| Crystal | Space group | System | lab value | Functional | Remark | Result |
|---|---|---|---|---|---|---|
| potassium hexafluoroarsenate | C2/m | (001) face, 16.8 Å film | - | r²SCAN+rVV10 | - | ionization potential 10.17 eV |
| Ti2MoC3 | Pnma | Ta substituting for Ti (site 1 of 2), 1 in 16 | - | HSE06 hybrid DFT | doubtful: the cell isn't fully relaxed | DOS near EF (about ±0.4 eV) 0.249 states/eV per atom |
| HfTaNb6 | Amm2 | neutral vacant Nb site (site 4 of 4), 32-atom cell, from the pure elements | - | N12 | doubtful: it includes the strain energy of another functional's geometry | E_form 2.78 eV |
| Fe2Pt5Ge | Pbam | Si substituting for Ge, 1 in 4 | - | r2SCAN meta-GGA | - | DOS near EF (about ±0.4 eV) 0.720 states/eV per atom; total magnetic moment per cell 0.000 μ_B; maximum local spin moment 3.350 μ_B |
| MgSnPb3Se5 | Cm | - | - | r²SCAN+rVV10 | - | computed E_gap 0.57 eV |
| Zr3VN4 | Pm-3m | - | - | DFT-LDA | not the ground state | net spin moment 0.22 Bohr magnetons per atom |
| In4GaPSb4 | Cm | (010) face, 4.5 Å film | - | HISS | - | computed E_gap 1.90 eV |
| In3SnBi | P-1 | Sb substituting for Sn, 1 in 6 | - | r2SCAN meta-GGA | - | DOS near EF (about ±0.4 eV) 0.356 states/eV per atom |
| USbSe | P4/nmm | - | volume = 25.20 Å³/atom (diffraction) | MACE-MPA-0 (machine-learned potential) | - | average volume per atom 24.9 Å^3/atom |
| In2GaAlP4 | I-42m | - | Al0.25Ga0.25In0.5P (alloy, F-43m): band gap = 2.25 eV (disordered alloy, at direct-indirect crossover composition) | WC | - | computed widest DOS gap near the Fermi level EF 1.274 eV; computed ε(lowest unoccupied) − ε(highest occupied) 1.274 eV |
| Sc2Si3Ge3 | C2/m | - | - | PET-OMat-S (machine-learned potential) | - | K0 82 GPa |
| Gd3CoAlS7 | P63 | neutral S vacancy (site 3 of 3), 24-atom cell | - | PBEsol+DMFT | - | maximum long-time d-shell magnetic moment in the paramagnetic phase 1.694 μ_B; largest equal-time local magnetic moment of any d shell 1.862 μ_B |
| Ag4Al5 | C2/m | Ag-site Pb (next to 5 Ag and 7 Al), 1 in 12 | - | r2SCAN meta-GGA | - | unit-cell edge length a 9.040 Å; lattice constant b 3.058 Å; lattice constant c 11.94 Å; mean dopant-site bond length (CN = 12) 3.050 Å; atomic volume change ΔΩ/Ω0 3.874 % |
| Zr3Ti2Ag | P4/mmm | (110) face, 6.5 Å film | - | r2SCAN meta-GGA | doubtful | DOS near EF (about ±0.2 eV) 1.405 states/eV per atom |
| Zr8C5N3 | R-3m | C-site S (site 2 of 3), 1 in 10 | - | DFT-LDA | - | DOS near EF (about ±0.4 eV) 0.269 states/eV per atom |
| Ti2Si3 | P63/mmc | - | - | r²SCAN+rVV10 | - | DOS near EF (about ±0.4 eV) 0.483 states/eV per atom |
| Fe2Al | - | slab cut parallel to the (0001) plane, about 10 Å thick ({111} on the underlying cubic axes), with Co for the outermost Fe | - | r2SCAN meta-GGA | - | DOS near EF (about ±0.2 eV) 0.557 states/eV per atom; degree of spin polarisation around EF -17.98 %; maximum local spin moment 2.634 μ_B |
| CrRu2Zn | P4/mmm | (110) face, 4.1 Å film | - | HISS | doubtful: it includes the strain energy of another functional's geometry | surface energy σ 2.72 J/m^2 |
| lanthanum antimonide | P4/mmm | (110) face, 14.6 Å film | - | optB86b-vdW | - | surface energy σ 0.88 J/m^2 |
| ScCu2Si | Cmcm | (001) face, 12.6 Å film | - | WC | doubtful: it includes the strain energy of another functional's geometry | surface energy σ 2.12 J/m^2 |
| ZrVMn4 | F-43m | - | - | PBEsol+DMFT | - | maximum long-time d-shell magnetic moment in the paramagnetic phase 0.670 μ_B; largest equal-time local magnetic moment of any d shell 2.116 μ_B |
| Ti6Pb2O | P-3m1 | (10-10) surface, 20.6 Å film | - | r2SCAN meta-GGA | - | work function Φ 4.08 eV |
| Pt5PdCu4 | P4/mmm | (110) face, 7.7 Å film | - | EAM (force field) | - | surface energy σ 2.37 J/m^2 |
| BaCaZnSe3 | Cmcm | Ca-site Na, 1 in 6 | - | r2SCAN meta-GGA | - | unit-cell edge length a 4.231 Å; lattice constant b 14.25 Å; lattice constant c 11.05 Å; mean dopant-site bond length (CN = 6) 2.979 Å; atomic volume change ΔΩ/Ω0 0.369 % |
| M-type yttrium tantalate | - | Y-site Ce, 1 in 4 | - | MS0 | doubtful: it includes the strain energy of another functional's geometry | substitutional energy 0.75 eV |
| CoMoP2 | P63/mmc | neutral vacant Co site, 32-atom cell | - | r²SCAN+rVV10 | - | DOS near EF (about ±0.4 eV) 0.349 states/eV per atom |
| Cr4Fe | C2/m | (100) surface, 11.5 Å film | - | DFT-LDA | - | work function Φ 4.53 eV |
| layered perovskite strontium orthotitanate | - | Ti-site Ru, 1 in 5 | - | DFT (PBEsol) | - | substitutional energy 6.62 eV |
| LaY5Ni4Au4 | P1 | - | - | r2SCAN meta-GGA | - | ΔHf -0.69 eV atom⁻¹ |
| La2Pd4BiSb3 | P-4m2 | neutral native Sb interstitial, 30-atom cell, from the pure elements | - | optPBE-vdW | doubtful: it includes the strain energy of another functional's geometry | E_form 2.18 eV |
| indium(III) telluride | R-3c | (10-11) face, 6.1 Å film | - | vdW-DF | - | electron affinity χ 4.55 eV |
| Ti3C2Si MAX phase | - | Si-site Nb, 1 in 8 | - | r²SCAN+D3(BJ) | - | DOS near EF (about ±0.4 eV) 0.340 states/eV per atom |